formula & symmetry & system & method & remark & result & lab value \\
\hline
chalcopyrite magnesium silicon nitride & - & +2% biaxial strain in the (001) plane & HSE06+BSE & - & refractive index at 589 nm with excitons 2.166 & - \\
cubic BaSrTiNbO6 & F-43m, cubic & - & PBEsol & - & formation energy -3.11 eV per atom & - \\
orthorhombic Cu2PtNi & Pmmm, orthorhombic & - & PBEsol & - & formation energy -0.03 eV per atom & - \\
rhombohedral In4AlAs5 & R3m, rhombohedral & - & PBEsol & - & volume 27.1 Å³ per atom & - \\
tetragonal BaAg2Te2 & I4/mmm, tetragonal & - & r2SCAN & without LO-TO splitting & highest zone-center phonon 127 cm⁻¹ & - \\
rhombohedral As2S2Te & R3m, rhombohedral & - & r2SCAN+SOC & doubtful: it includes the strain energy of another functional's geometry & formation energy -0.03 eV per atom & - \\
monoclinic Sr2Bi2O2S3 & C2/m, monoclinic & - & PBEsol & - & volume 22.2 Å³ per atom & - \\
orthorhombic TiNi5 & Cmmm, orthorhombic & -3% uniaxial strain along [001] & SOGGA & - & density of states within about 0.2 eV of the Fermi level 1.029 states/eV per atom; energy relative to the unstrained cell 5.052 meV/atom; uniaxial stress, positive in tension -4.750 GPa & - \\
HfSb2 & P4/nmm & +6.75% shear strain between [110] and [001] & HISS+SOC & - & calculated band gap 0.00 eV & - \\
rhombohedral PtRh & R-3m, rhombohedral & - & optB88-vdW & - & calculated band gap 0.00 eV & - \\
CdGa2O4 & P-42m & - & LDA & - & calculated smallest direct gap 1.385 eV & CdGa2O4 (Fd-3m): band gap 3.5 eV (powder, diffuse reflectance) \\
rhombohedral tin disulfide & R-3m, rhombohedral & +1.5% uniaxial strain along [1-100] & r2SCAN+D3(BJ) & without LO-TO splitting & highest zone-center phonon 358 cm⁻¹ & unstrained SnS2 (P-3m1): highest zone-centre phonon 339 cm⁻¹ (single crystal, room-temperature far-infrared reflectivity) \\
monoclinic ZrTiVSi6 & Cm, monoclinic & - & PBEsol & - & density of states within about 0.2 eV of the Fermi level 0.537 states/eV per atom; shear modulus (Hill average) 97.59 GPa; Young's modulus (Hill average) 240.5 GPa; Poisson's ratio (Hill average) 0.232; longitudinal speed of sound in a polycrystal 7.757 km/s; transverse speed of sound in a polycrystal 4.580 km/s & - \\
orthorhombic In4S4TeSe & Imm2, orthorhombic & - & PBEsol & - & lowest optical phonon at the zone centre (negative if imaginary) 32.75 cm⁻¹; mean electronic relative permittivity 5.631; long-wavelength refractive index (mean over directions) 2.373 & - \\
cubic YAu2Tl & Fm-3m, cubic & - & SCAN & - & density of states within about 0.2 eV of the Fermi level 0.414 states/eV per atom; mean Fermi velocity 9.090 10⁵ m/s & - \\
tetragonal Mg3PtAu2 & P4/mmm, tetragonal & - & MACE-MPA-0 (machine-learned potential) & - & bulk modulus 83 GPa & - \\
rhombohedral Ga2TeS & R3m, rhombohedral & - & PET-OMat-S (machine-learned potential) & - & volume 22.9 Å³ per atom & - \\
AgInGa2 & Pmm2 & - & optB88-vdW & doubtful: it includes the strain energy of another functional's geometry & formation energy 0.07 eV per atom & - \\
tetragonal YRuSi & P4/nmm, tetragonal & - & revTPSS & - & calculated band gap 0.00 eV & - \\
rhombohedral Mg4SSe2Te & R3m, rhombohedral & - & PBEsol & - & hole mass (harmonic mean over directions) 0.468 m_e; shear modulus (Hill average) 14.35 GPa; Young's modulus (Hill average) 38.97 GPa; elastic constant C11 69.77 GPa; elastic constant C12 35.27 GPa & - \\
rhombohedral niobium gallium carbide & R-3m, rhombohedral & - & PBEsol & - & resistivity from phonons at 300 K (in the basal plane) 24.02 μΩ cm; resistivity from phonons at 300 K (along c) 25.71 μΩ cm; electron-phonon coupling constant λ 0.586; electrons' mean free path at 300 K 5.479 nm & - \\
tetragonal BaMn2SbAs & I4mm, tetragonal & - & M06-SX & not the ground state & calculated band gap 0.00 eV & - \\
monoclinic Sn6Si5Ge & Cm, monoclinic & - & MACE-MPA-0 (machine-learned potential) & - & longitudinal speed of sound in a polycrystal 4.426 km/s; transverse speed of sound in a polycrystal 2.235 km/s; elastic Debye temperature 247.3 K & - \\
HgMg4Se4Te & Imm2 & - & HSE06 & - & formation energy -1.11 eV per atom & - \\
orthorhombic NaAu2PSe4 & I222, orthorhombic & at 1.5 GPa & HSE06 & - & calculated band gap 1.76 eV & - \\
cubic HfTiTa4 & F-43m, cubic & - & PBEsol & - & volume 18.9 Å³ per atom & - \\
cubic magnesium telluride & F-43m, cubic & - & SOGGA11 & without LO-TO splitting & highest zone-center phonon 224 cm⁻¹ & MgTe (phase not stated): zone-centre TO phonon 235 cm⁻¹ (300 K, Raman spectroscopy) \\
orthorhombic CuBiHfS4 & Imma, orthorhombic & - & r2SCAN & - & lowest optical phonon at the zone centre (negative if imaginary) 40.41 cm⁻¹ & - \\
rhombohedral Hf2OSe & R3m, rhombohedral & - & AM05 & doubtful: it includes the strain energy of another functional's geometry & formation energy -1.57 eV per atom & - \\
YAgS2 & P2/m & - & rMS-RPBEl & - & volume 23.9 Å³ per atom & - \\
monoclinic La3AgO6 & P2/m, monoclinic & - & MACE-MPA-0 (machine-learned potential) & - & volume 15.9 Å³ per atom & - \\
orthorhombic Co4ZrTaSi4 & Cmmm, orthorhombic & - & PBEsol+DMFT & - & calculated band gap 0.00 eV & - \\